Computed values

* GdLuO2(O2) (space group Cm): r²SCAN net moment 0.00 μB per atom
* trigonal Fe₂Ir₃Sn (space group No. 164): r²SCAN net moment 0.00 μB per atom
* monoclinic Li₃Zr₃TiNi₄In₃Pb (space group No. 8): HSE06 calculated band gap 0.65 eV
* Zr3N4 (space group Pnma): r²SCAN shear modulus 97 GPa, Young's modulus 250 GPa [experiment: Zr3N4 (Pnma): Young's modulus = 171.5 GPa (film, mean of five paired hardness and modulus readings)]
* monoclinic AlSb₇O₁₉ (space group No. 5): r²SCAN shear modulus 90 GPa, Young's modulus 229 GPa
* trigonal SnGeSi₄ (space group No. 164), temperature: 300: Boltzmann equation in PET-MAD, on a structure that the potential relaxed and DFT didn't share of the lattice thermal conductivity that is tunnelling between modes at 300 K by the Boltzmann equation in a learned potential 0.77 %, share of the heat-carrying phonons' scattering that is by four-phonon collisions at 300 K by the Boltzmann equation in a learned potential 8.7 %, free path beyond which half of the heat is carried at 300 K by the Boltzmann equation in a learned potential 100.1 nm, lattice thermal conductivity along a at 300 K by the Boltzmann equation in a learned potential 40.99 W/(m K), lattice thermal conductivity along b at 300 K by the Boltzmann equation in a learned potential 40.99 W/(m K), lattice thermal conductivity along c at 300 K by the Boltzmann equation in a learned potential 14.83 W/(m K)
* cubic Na₃Li₃Sb₂F₁₂ (space group No. 230): rev-vdW-DF2 density 3.40 g/cm³, energy above competing phases 55 meV/atom
* rocksalt SnP(210) surface: PBEsol work function 4.44 eV
* triclinic KCaVO₄ (space group No. 2): HSE06 volume 18.8 Å³ per atom
* tetragonal RbNbO₃ (space group No. 99): r²SCAN with independent particles and HSE06's gap, at long wavelengths long-wave birefringence by independent particles 0.113, long-wave refractive index by independent particles 2.17
* monoclinic La₃Lu₅Pd₄ (space group No. 6): r²SCAN net moment 0.00 μB per atom
* hexagonal KF (space group No. 194), temperature: 300: r²SCAN lattice thermal conductivity in its best direction at 300 K by the Boltzmann equation in r2SCAN 4.20 W/(m K), mean lattice thermal conductivity with one isotope of each element at 300 K by the Boltzmann equation in r2SCAN 4.12 W/(m K), share of the heat-carrying phonons' scattering that is by four-phonon collisions in r2SCAN at 300 K 21 %, free path beyond which half of the heat is carried at 300 K by the Boltzmann equation in r2SCAN 8.1 nm, lattice thermal conductivity along a at 300 K by the Boltzmann equation in r2SCAN 4.05 W/(m K), lattice thermal conductivity along b at 300 K by the Boltzmann equation in r2SCAN 4.05 W/(m K) [experiment: KF (Fm-3m): thermal conductivity = 7.11 W/(m K) (at 0 or 20 C)]